{"formula": "CdY2PbO6", "sg": "R3", "xc": "SevenNet-l3i5 (machine-learned potential)", "elastic stiffness constant C44 [GPa]": 43.47, "isotropic Poisson ratio (VRH)": 0.338, "aggregate compressional wave velocity VP [km/s]": 5.199, "transverse elastic wave velocity in the polycrystal [km/s]": 2.574, "Debye temperature from elastic wave velocities [K]": 349.6}
{"formula": "BiSI (bismuth sulfoiodide)", "sg": "P2_1/m", "xc": "HSE06+D3", "remark": "without LO-TO splitting", "ω_max(Γ) [cm^-1]": 266, "observed": "BiSI (Pnma): highest zone-centre phonon = 284 cm⁻¹ (film, Raman)"}
{"formula": "beta-LiAl", "sg": "Fd-3m", "case": "+2.25% biaxial strain in the (110) plane, other dimensions held", "xc": "rev-vdW-DF2", "density of states N(E) averaged over approximately EF ± 0.2 eV [states/eV per atom]": 0.188, "⟨vF⟩ [10⁵ m/s]": 5.612, "elastic strain energy [meV per atom]": 5.924, "half-trace of the in-plane stress tensor (compression negative) [GPa]": 2.517}
{"formula": "Cd4HgSe5", "sg": "R3m", "xc": "Stillinger-Weber (force field)", "bulk modulus B [GPa]": 53}
{"formula": "Ga4AlP3As2", "sg": "R3m", "case": "(10-10)-plane biaxial strain: -3%", "xc": "r²SCAN", "static dielectric constant": 11.3}
{"formula": "L10 MnPd", "sg": "P4/mmm", "case": "+1% uniaxial strain along [001]", "xc": "rSCAN", "density of states N(E) averaged over approximately EF ± 0.4 eV [states/eV per atom]": 0.337, "maximum spin magnetic moment on a single atom [Bohr magnetons]": 4.119, "observed": "unstrained MnPd (CuAuI type, P4/mmm): ordered moment = 4.4 μB (for Mn, 298 K, neutron diffraction)"}
{"formula": "KIn2Cu3P2", "sg": "R-3m", "xc": "r²SCAN", "cell volume per atom [Å3/atom]": 20.4}
{"formula": "InAsS3", "sg": "C2/m", "xc": "r²SCAN+D4", "remark": "doubtful: it includes the strain energy of another functional's geometry", "ΔEf [eV per atom]": -0.39}
{"formula": "ZrN (zirconium nitride)", "sg": "P-62m", "xc": "r²SCAN", "cell volume per atom [Å3/atom]": 13.2, "observed": "ZrN (Fm-3m): volume = 11.99 Å³/atom (diffraction)"}
{"formula": "RhAlF6", "sg": "R-3", "xc": "HSE06", "remark": "without LO-TO splitting", "ω_max(Γ) [cm^-1]": 677}
{"formula": "Mo2N (dimolybdenum nitride)", "sg": "P-31m", "xc": "r²SCAN", "electron-phonon resistivity at 300 K [uOhm cm]": 56.3}
{"formula": "BAlPSb", "sg": "R3m", "xc": "PBEsol+D3+SOC", "average electron effective mass [m_0]": 0.32}
{"formula": "Cs2MgPbTe4", "sg": "I-42m", "xc": "HSE06", "calculated direct gap Eg,dir [eV]": 1.425, "hole effective mass (harmonic mean over directions) [m_0]": 0.576}
{"formula": "CaMgW2O8", "sg": "I-4", "xc": "r²SCAN", "cell volume per atom [Å3/atom]": 12.0}
{"formula": "RbZnSb", "sg": "P-6m2", "xc": "LDA", "cell volume per atom [Å3/atom]": 31.0}
{"formula": "Cd3Be2Se2Te3", "sg": "R3m", "xc": "PBEsol", "cell volume per atom [Å3/atom]": 26.9}
{"formula": "LaSc2Si3", "sg": "P4/mmm", "xc": "rMS-RPBEl", "density of states N(E) averaged over approximately EF ± 0.2 eV [states/eV per atom]": 0.805}
{"formula": "MoSi2-type Au2Al", "case": "(001)-plane biaxial strain: +1%", "xc": "r²SCAN", "density of states N(E) averaged over approximately EF ± 0.2 eV [states/eV per atom]": 0.236, "⟨vF⟩ [10⁵ m/s]": 12.03, "elastic strain energy [meV per atom]": 1.454, "half-trace of the in-plane stress tensor (compression negative) [GPa]": 1.372}
{"formula": "Cd2MgCaSe4", "sg": "P2/m", "xc": "mTASK", "hole effective mass (harmonic mean over directions) [m_0]": 0.521}
{"formula": "TlInCl4Br2", "sg": "P1", "xc": "B1WC", "calculated band-gap energy [eV]": 3.23}
{"formula": "CsNa2F3", "sg": "Immm", "xc": "r²SCAN", "calculated band-gap energy [eV]": 6.54}
{"formula": "Sc6Bi2PS3", "sg": "C2/m", "xc": "r²SCAN+SOC", "density of states N(E) averaged over approximately EF ± 0.4 eV [states/eV per atom]": 0.429}
{"formula": "PtNiCu2", "sg": "I-4m2", "xc": "HSE06", "calculated band-gap energy [eV]": 0.00}
{"formula": "Cd3ZnSe2Te2", "sg": "P3m1", "xc": "Stillinger-Weber (force field)", "lowest zone-center optical phonon frequency (negative if imaginary) [cm^-1]": 40.92}
{"formula": "Ca2Zn2GeSn", "sg": "P-6m2", "xc": "optB88-vdW", "lowest zone-center optical phonon frequency (negative if imaginary) [cm^-1]": -78.60}
{"formula": "Zr2V3Ir", "sg": "R-3m", "xc": "PBEsol+DMFT", "largest screened d-shell local moment in the paramagnetic phase [Bohr magnetons]": 0.208, "highest instantaneous on-site magnetic moment of the d electrons [Bohr magnetons]": 1.909, "quasiparticle mass enhancement": 1.208}
{"formula": "Pd3Hf", "sg": "Pm-3m", "xc": "HSE06", "remark": "doubtful: the average over energy may be far from the value at the Fermi level itself, and can even change the other way", "density of states N(E) averaged over approximately EF ± 0.4 eV [states/eV per atom]": 0.224}
{"formula": "TiPd2Zn", "sg": "P4/mmm", "xc": "vdW-DF-cx", "calculated band-gap energy [eV]": 0.00}
{"formula": "ZrMoN", "sg": "P31m", "xc": "HSE06", "remark": "doubtful: it includes the strain energy of another functional's geometry", "ΔEf [eV per atom]": -0.86}
{"formula": "SrAuIn2Ge", "sg": "I4mm", "xc": "r²SCAN+SOC", "ΔEf [eV per atom]": -0.57}
{"formula": "CdPbBi2", "sg": "I-42d", "xc": "MS-B86bl", "cell volume per atom [Å3/atom]": 40.0}
{"formula": "Sn2Se3 (tin sesquiselenide)", "sg": "R-3m", "xc": "r²SCAN+rVV10", "lowest zone-center optical phonon frequency (negative if imaginary) [cm^-1]": 44.06}